Fe2 O14 P4 Sr1 (P$\bar{1}$, no. 2), spins ferromagnetic; DFT-PBE; calculated band gap: 0.81 eV
Au1 Ni2 Pt1 Si2 (P3m1, no. 156), -0.5% biaxial strain in the (0001) plane; DFT (LDA); calculated band gap: 0.00 eV
Ti2HgC2 (P4mm); DFT-PBE; calculated band gap: 0.00 eV
Ge1 N4 Si2 (Pm, no. 6), -1.6% uniaxial strain along [100]; DFT-PBEsol; calculated band gap: 3.65 eV
ordered Zr$_{0.5}$Ti$_{0.5}$N (P4/mmm, no. 123); vdW-DF2; calculated band gap: 0.00 eV
NaOH (R3m), +0.75% shear strain between [0001] and [11-20]; DFT-PBE; calculated band gap: 3.53 eV
As2 Se3 (C2/m, no. 12); HSE06@PBE (remark: doubtful: the k-points may have missed a band edge, or a crossing of bands); calculated band gap: 0.94 eV [observed: As2 Se3 (amorphous): optical gap 1.76 eV (Tauc plot)]
As1 Ga1 In1 P1 (Pm, no. 6), -1.2% biaxial strain in the (100) plane; DFT (LDA); calculated band gap: 0.42 eV
ordered In$_{0.25}$Sc$_{0.75}$N (P$\bar{6}$m2, no. 187); DFT-HSE06; calculated band gap: 2.39 eV
ordered Sn$_{0.125}$Si$_{0.875}$ (P$\bar{4}$m2, no. 115); DFT-PBEsol; calculated band gap: 0.18 eV
wurtzite SiC, started as wurtzite; DFT-PBE; calculated band gap: 2.30 eV [observed: band gap 3.2 eV (2H)]
Al3 O6 Sc1 (R3, no. 146); DFT-PBEsol; calculated band gap: 5.13 eV
ordered W$_{0.5}$Mo$_{0.5}$Te$_{2}$ (P$\bar{6}$m2, no. 187); GW (G0W0 from PBE); calculated band gap: 1.06 eV
rock-salt LaSb (Fm$\bar{3}$m, no. 225); DFT-HSE06; calculated band gap: 0.00 eV [observed: band gap 0 eV (NaCl type, a metal, no gap)]
Ag1 Au1 Sn2 (P$\bar{3}$m1, no. 164), on the lattice of AgCuSn2; DFT-r2SCAN; calculated band gap: 0.00 eV
Ba2 H6 Li1 Na1 Pd2 (P$\bar{3}$m1, no. 164); DFT-HSE06; calculated band gap: 2.16 eV
MgCdHfGeO6 (R3); DFT-r2SCAN; calculated band gap: 3.69 eV
Nb1 O4 Sc1 (P$\bar{4}$m2, no. 115); GW (G0W0 from PBE); calculated band gap: 2.90 eV [observed: Nb1 O4 Sc1 (monoclinic wolframite-type, P2/c): band gap 4.8 eV (powder, UV-vis diffuse reflectance)]
C3 Ge1 Si4 (P6$_{3}$mc, no. 186); LAK; calculated band gap: 0.00 eV
Al1 Ga1 O6 Sc2 (P$\bar{6}$m2, no. 187), +2.4% uniaxial strain along [11-20]; DFT-HSE06; calculated band gap: 4.97 eV
BaIn4Si3 (P4/mmm); DFT (LDA); calculated band gap: 0.00 eV
Ge2 Sb1 Sc1 Te5 (P3m1, no. 156); GW (G0W0 from PBE); calculated band gap: 0.57 eV
ordered WS$_{1.5}$Se$_{0.5}$ (P$\bar{3}$m1, no. 164), P-3m1 order with 20% unlike pairs; rVV10; calculated band gap: 0.54 eV
rock-salt SrTe (Fm$\bar{3}$m, no. 225); GW (G0W0 from PBE); calculated band gap: 2.74 eV [observed: smallest direct gap 3.6 eV (optical spectroscopy)]
PdCrO2 (C2/m); HSE03; calculated band gap: 0.00 eV [observed: PdCrO2 (delafossite, paramagnetic, R-3m): band gap 0 eV (metallic, no gap)]
Al1 B1 In2 N4 (Cm, no. 8); HSE06@PBE; calculated band gap: 1.79 eV
wurtzite InP (P63mc); PBEsol+D3(BJ); calculated band gap: 0.81 eV [observed: InP (P63mc): band gap 1.42 eV (nanostructure, 300 K, photoluminescence)]
ordered In$_{0.8}$Al$_{0.2}$Sb (I$\bar{4}$, no. 82); DFT-PBE; calculated band gap: 0.00 eV
Mn1 Pt1 Sb1 (P4/nmm, no. 129); SCAN; calculated band gap: 0.00 eV
Cu1 I4 Na3 (R$\bar{3}$m, no. 166), at 2 GPa; DFT-PBE; calculated band gap: 1.89 eV
Al2 As3 In4 Sb3 (P3m1, no. 156), +0.8% uniaxial strain along [11-20]; revPBE+D3(BJ); calculated band gap: 0.00 eV
ordered Al$_{0.75}$In$_{0.25}$N (P$\bar{4}$3m, no. 215), P-43m order; WC; calculated band gap: 2.48 eV